anti-CdI2-type Ti₂O, [0001] axis strained uniaxially by +1%
functional: PBEsol+U
electronic DOS in a window of about ±0.2 eV centered on the Fermi energy: 0.359 states/eV per atom
mean Fermi speed: 4.026 10⁵ m/s

SnCoCl₆ [R3̄]
functional: PBEsol+SOC
largest on-site spin moment: 2.445 μB
largest magnitude of the atomic orbital moment μL: 0.161 μB

Hg₂CdMgSe₄ [P1̄], biaxially strained by +1.2% in the (010) plane
functional: GGA-PBEsol
orientationally averaged effective hole mass (harmonic average): 0.739 m_0
E_strain: 0.831 meV per atom
average in-plane stress (σxx + σyy)/2 (tensile > 0): 0.493 GPa

Sn₂Pt₃NiLa₄ [Cm], biaxially strained by +2% in the (010) plane
functional: r²SCAN
volume per atom: 25.0 Å³ per atom

HfScAl [P63/mmc]
functional: DFT-LDA
volume per atom: 19.2 Å³ per atom

Cd₂Mg₂SSe₂Te [Amm2]
functional: r²SCAN
D_calc: 4.351 g/cm3
average nearest-neighbor distance ⟨dNN⟩: 2.570 angstrom
a-axis lattice constant: 4.302 angstrom
unit-cell edge length b: 8.629 angstrom
length of lattice vector c: 12.15 angstrom
mean bond length between the Mg site and its 4 nearest neighbours: 2.604 angstrom

GeSe₂ [I4̄2d], pressurized to 8 GPa
functional: r²SCAN
calculated minimum vertical band gap: 1.502 eV
lab value: GeSe2 (P21/c) at ambient pressure: band gap = 2.74 eV (at an unstated temperature)

C₈H₅BrN₂O₆ [P1̄]
functional: rVV10
remark: doubtful
orientationally averaged effective hole mass (harmonic average): 5.852 m_0

Sn₅PbS₆ [C2/m]
functional: TM
ΔHf: -0.50 eV/atom

half-Heusler CuMgSb, +3% (001) biaxial strain, out-of-plane dimension fixed
functional: r²SCAN
calculated energy gap: 0.00 eV

Pd₈W [I4/mmm]
functional: MS1
electronic DOS in a window of about ±0.2 eV centered on the Fermi energy: 0.795 states/eV per atom

Al₄InSb₄As [I4̄]
functional: r²SCAN
bulk modulus B: 57 GPa

MgZn2SeTe2 [P3m1]
functional: PET-OMat-S (machine-learned potential)
C44: 15.94 GPa
Poisson's ratio (Voigt–Reuss–Hill average): 0.311
vL (polycrystal): 3.768 km s⁻¹
vt (polycrystal): 1.972 km s⁻¹
elastic Debye temperature θD: 213.8 K

GaInLi₂SSe₃ [P1]
functional: PET-OMat-S (machine-learned potential)
remark: without LO-TO splitting
highest phonon wavenumber at q = 0 (without LO–TO splitting): 353 cm-1

PdGe₃P₄ [I4̄2m]
functional: GGA-PBEsol
electronic DOS in a window of about ±0.2 eV centered on the Fermi energy: 0.066 states/eV per atom

GaMg₃N₃ [P6₃/mmc]
functional: r2SCANh
calculated energy gap: 1.06 eV